How well do first-principles methods describe CoSe (P63/mmc)?

Lattice constant a: calculated: r2SCAN 3.526 Å; PBE 3.606 Å; PBEsol 3.551 Å | measured: 3.63 Å (NiAs type)
Density: calculated: PBEsol 8.218 g/cm³; LDA 8.46 g/cm³; r2SCAN 7.958 g/cm³; PBE 7.821 g/cm³ | measured: 7.65 g/cm³ (NiAs type); 7.56 g/cm³ (freboldite, X-ray density); 7.647 g/cm³ (B8); 7.7 g/cm³ (freboldite, calculated from X-ray cell)
Lattice constant c: calculated: PBE 5.201 Å; r2SCAN 5.344 Å; PBEsol 5.104 Å | measured: 5.301 Å (diffraction); 5.29 Å (NiAs type (B8)); 5.28 Å (freboldite)